Relaxed structures from a DFT study of GaSb (F-43m) with C on 1.56% of the Ga sites (2.7×10²⁰ cm⁻³); periodic array of neutral dopants, at the undoped r2SCAN+rVV10 lattice

They can include metastable forms, forms that only their symmetry keeps from distorting, and reference structures, such as a clean host or a free molecule. Many lattices were held, and may come from another functional.

A doped cell (1 C, 63 Ga and 64 Sb atoms), relaxed in r2SCAN on the undoped crystal's lattice:
128
Lattice="0 12.2093 12.2093 12.2093 0 12.2093 12.2093 12.2093 0" pbc="T T T"
C 0 0 0
Ga 6.105 6.105 0.014
Sb 1.351 1.351 1.351
Sb 10.859 10.859 1.351
Sb 4.545 4.545 1.52
Sb 7.664 7.664 1.52
Ga 6.097 3.053 3.053
Ga 3.053 6.097 3.053
Ga 9.157 6.112 3.053
Ga 6.112 9.157 3.053
Sb 4.545 1.52 4.545
Sb 1.52 4.545 4.545
Sb 10.689 7.664 4.545
Sb 7.664 10.689 4.545
Sb 7.63 4.579 4.579
Sb 4.579 7.63 4.579
Sb 13.736 10.683 4.581
Sb 10.683 13.736 4.581
Ga 6.105 0.014 6.105
Ga 3.053 3.053 6.097
Ga 9.157 3.053 6.112
Ga 0.014 6.105 6.105
Ga 6.105 6.105 6.105
Ga 12.195 6.105 6.105
Ga 3.053 9.157 6.112
Ga 9.157 9.157 6.097
Ga 15.263 9.156 6.107
Ga 6.105 12.195 6.105
Ga 12.209 12.209 6.106
Ga 9.156 15.263 6.107
Sb 4.579 4.579 7.63
Sb 7.63 7.63 7.63
Sb 13.732 7.629 7.629
Sb 10.682 10.682 7.63
Sb 16.789 10.687 7.629
Sb 7.629 13.732 7.629
Sb 13.737 13.737 7.63
Sb 10.687 16.789 7.629
Sb 7.664 1.52 7.664
Sb 10.689 4.545 7.664
Sb 1.52 7.664 7.664
Sb 4.545 10.689 7.664
Ga 6.112 3.053 9.157
Ga 3.053 6.112 9.157
Ga 9.157 6.097 9.157
Ga 15.263 6.107 9.156
Ga 6.097 9.157 9.157
Ga 12.209 9.157 9.157
Ga 18.312 9.156 9.156
Ga 9.157 12.209 9.157
Ga 15.262 12.21 9.157
Ga 6.107 15.263 9.156
Ga 12.21 15.262 9.157
Ga 9.156 18.312 9.156
Sb 7.664 4.545 10.689
Sb 13.736 4.581 10.683
Sb 10.682 7.63 10.682
Sb 16.789 7.629 10.687
Sb 4.545 7.664 10.689
Sb 7.63 10.682 10.682
Sb 13.735 10.683 10.683
Sb 19.838 10.683 10.683
Sb 4.581 13.736 10.683
Sb 10.683 13.735 10.683
Sb 16.789 13.737 10.682
Sb 7.629 16.789 10.687
Sb 13.737 16.789 10.682
Sb 10.683 19.838 10.683
Sb 10.859 1.351 10.859
Sb 1.351 10.859 10.859
Ga 6.105 6.105 12.195
Ga 12.209 6.106 12.209
Ga 9.157 9.157 12.209
Ga 15.262 9.157 12.21
Ga 6.106 12.209 12.209
Ga 12.209 12.209 12.209
Ga 18.313 12.209 12.209
Ga 21.428 15.2 12.22
Ga 9.157 15.262 12.21
Ga 15.262 15.262 12.209
Ga 12.209 18.313 12.209
Ga 15.2 21.428 12.22
Sb 10.683 4.581 13.736
Sb 7.629 7.629 13.732
Sb 13.737 7.63 13.737
Sb 4.581 10.683 13.736
Sb 10.683 10.683 13.735
Sb 16.789 10.682 13.737
Sb 7.63 13.737 13.737
Sb 13.735 13.735 13.735
Sb 19.838 13.736 13.736
Sb 10.682 16.789 13.737
Sb 16.789 16.789 13.732
Sb 13.736 19.838 13.736
Ga 21.428 12.22 15.2
Ga 24.408 15.2 15.2
Ga 12.22 21.428 15.2
Ga 15.2 24.408 15.2
Ga 9.156 6.107 15.263
Ga 6.107 9.156 15.263
Ga 12.21 9.157 15.262
Ga 9.157 12.21 15.262
Ga 15.262 12.209 15.262
Ga 12.209 15.262 15.262
Ga 18.312 15.263 15.263
Ga 15.263 18.312 15.263
Sb 10.687 7.629 16.789
Sb 7.629 10.687 16.789
Sb 13.737 10.682 16.789
Sb 10.682 13.737 16.789
Sb 16.789 13.732 16.789
Sb 13.732 16.789 16.789
Sb 19.84 16.788 16.788
Sb 16.788 19.84 16.788
Ga 9.156 9.156 18.312
Ga 12.209 12.209 18.313
Ga 15.263 15.263 18.312
Ga 18.314 18.314 18.314
Sb 10.683 10.683 19.838
Sb 13.736 13.736 19.838
Sb 16.788 16.788 19.84
Sb 19.84 19.84 19.84
Ga 15.2 12.22 21.428
Ga 12.22 15.2 21.428
Ga 24.408 21.428 21.428
Ga 21.428 24.408 21.428
Ga 15.2 15.2 24.408
Ga 21.428 21.428 24.408
